Computed values

Formula & Space group & Case & Theory & Cell volume per atom [Å³ per atom] & measured \\
\hline
tetragonal PdTa & No. 129 & biaxial ε∥ = -1.5%, (001) plane & r2SCAN & 16.2 & - \\
Ba2MgCdAu4Zn2 & C222 & - & PBEsol & 23.3 & - \\
Cr2MoFe & R-3m & - & PBEsol & 12.2 & - \\
LaAgSb2 & P4/nmm & - & r2SCAN & 26.9 & - \\
Zn3Se2Te & Imm2 & +3% biaxial strain in the (001) plane & SevenNet-l3i5+D3(BJ) (machine-learned potential) & 24.8 & - \\
Au2Cu2InSn & I4mm & - & vdW-DF2 & 21.3 & - \\
hexagonal Cr3N & No. 182 & - & PET-OMat-S (machine-learned potential) & 10.1 & - \\
Mg2GeSe4 & Fd-3m & - & PBEsol & 22.8 & - \\
cubic HgLiRbTe & No. 216 & - & rMS-RPBEl & 34.6 & - \\
orthorhombic HfO4Sn & No. 31 & - & PBEsol & 12.3 & - \\
Mg2GeO4 & Imma & at 8 GPa & r2SCAN & 9.8 & Mg2GeO4 (Fd-3m) at ambient pressure: volume 10.01 Å³/atom (diffraction) \\
NiGaAl & F-43m & - & HSE06 & 14.9 & - \\